Calculated properties

When α″-Fe8N is calculated with DFT-PBEsol (remark: doubtful), the average DOS within approximately ±0.4 eV of the Fermi level is 0.829 states/eV per atom.
When a Te dopant on an Al site (Te(Al)) in Rh2O3(II)-type Al2O3 (on 1 of 16 sublattice sites) is calculated with r2SCAN+D3(BJ), the net spin magnetization integrated over the cell is 1 Bohr magnetons and the highest spin moment of any atom is 0.215 Bohr magnetons.
We ran DFT-PBEsol on the (010) surface plane of Ag2AsS3 (Imm2, no. 44) (5.7 Å slab) and found that its vacuum work function is 5.43 eV.
When BeZnCuGaS4 (I-4, no. 82) is calculated with DFT-HSE06, the formation energy per atom is -0.88 eV per atom.
When the (110) surface of CaIrB (C2/m) (10.9 Å film) is calculated with DFT-r2SCAN, the vacuum work function is 3.66 eV.
As measured, VN (Fm-3m) has a volume of 8.77 Å³/atom (diffraction). We ran PET-OMat-S (machine-learned potential) on rock-salt VN (Fm-3m) and found that its cell volume per atom is 8.8 Å^3/atom.
When a Sc dopant on a Ti site (Sc(Ti)) in TiNi2Si6 (P-3m1, no. 164) (on 1 of 4 sublattice sites) is calculated with DFT-r2SCAN, the unit-cell edge length a is 3.704 Å, the c is 10.80 Å, the mean dopant–neighbour distance over the 8 closest atoms is 2.707 Å and the change in average atomic volume is 1.260 %.
When the (100) surface plane of CaAg4Zn2 (I4/mmm, no. 139) (10.4 Å slab) is calculated with DFT-r2SCAN (remark: doubtful), the average DOS within approximately ±0.2 eV of the Fermi level is 0.395 states/eV per atom.
When Ni4AgAl5 (P4/mmm, no. 123) is calculated with DFT (LDA), the average DOS within approximately ±0.2 eV of the Fermi level is 0.366 states/eV per atom.
We ran DFT-HSE06 on the (11-20) surface plane of NaCeSe2 (R-3m, no. 166) (12.7 Å slab) and found that its net magnetic moment μ is 0.25 μ_B/atom.
When a neutral Zn vacancy in La2Pd5Zn2 (P4/mmm) (36-atom cell, from the pure elements) is calculated with DFT-PBEsol (remark: doubtful), the E_form is 1.25 eV.
We ran DFT-PBEsol on an In dopant on a Nb site (In(Nb)) in Cs2RbNbOF5 (I4mm, no. 107) (on 1 of 4 sublattice sites) (remark: doubtful: a missing or small moment may come from starting with too little spin, or none) and found that its average DOS within approximately ±0.4 eV of the Fermi level is 0.215 states/eV per atom.
We ran DFT-r2SCAN on MgAs3P (Pc) and found that its m_h* (harmonic average over directions) is 0.309 m_0, its median of the optical transition energies is 4.069 eV and its E_mix (ref. MgP4 and MgAs4, both P21/c) is 22.32 meV/atom.
Experimentally, bulk Ta (phase not stated) has a band gap of 0 eV (a metal, no gap). We ran DFT-PBEsol on the (0001) surface plane of Ta (P63/mmc, no. 194) (9.3 Å slab) and found that its calculated band gap is 0.00 eV.
We ran MACE-MPA-0 (machine-learned potential) on a neutral missing Pt atom (v(Pt)) (next to 5 Cu, 1 Ni and 6 Pt) in Pt3NiCu4 (Amm2, no. 38) (pure-element reservoirs, 32-atom supercell) and found that its E_form is 1.21 eV.
When Sn2Ge5Se5Te2 (Imm2, no. 44) is calculated with SCAN+rVV10 (remark: doubtful: it includes the strain energy of another functional's geometry), the formation energy per atom is -0.17 eV per atom.
When PtTeSe4 (P-1) is calculated with HSE06+D3(BJ), the average DOS within approximately ±0.4 eV of the Fermi level is 0.236 states/eV per atom.
We ran PET-MAD-S 1.6 (machine-learned potential) on Ga substituting for B (site 1 of 3) in YB4 (P4/mbm) (1 in 32) and found that its substitution energy E_sub is 4.55 eV.
We ran DFT-HSE06 on Cu4Zn2SiGeSe8 (Amm2) and found that its strong-absorption edge at α = 10 × 10⁴ cm⁻¹ is 2.186 eV, its power reflection coefficient at 589 nm is 25.92 %, its refractive index at 589 nm is 3.014, its 589 nm extinction coefficient is 0.400, its refractive index at 193 nm is 2.408 and its 193 nm extinction coefficient is 1.720.
In the lab, MgMoO4 (C2/m) shows a formation enthalpy of -329.9 kcal/mol (298 K). When MgMoO4 (C2/c) is calculated with DFT (LDA) (remark: doubtful: it includes the strain energy of another functional's geometry), the formation energy per atom is -2.62 eV per atom.
We ran MACE-MPA-0 (machine-learned potential) on ZrRh6Ge4 (P-6m2, no. 187) and found that its formation energy per atom is -0.66 eV per atom.
We ran DFT-PBEsol on NaLi2AgIn2Ga2S8 (C2, no. 5) and found that its formation energy per atom is -0.83 eV per atom.
We ran RS-DDH on a neutral Ga antisite on the Te site (Ga(Te)) in ZnInGaSe3Te (P1, no. 1) (simulation box of 35 atoms) (remark: doubtful) and found that its calculated largest eigenvalue gap in the neighborhood of the Fermi level is 0.877 eV.
When the (110) surface of Sc2RuPd (P4/mmm) (9.1 Å film) is calculated with PET-MAD-S 1.6 (machine-learned potential), the E_surf is 1.84 J/m2.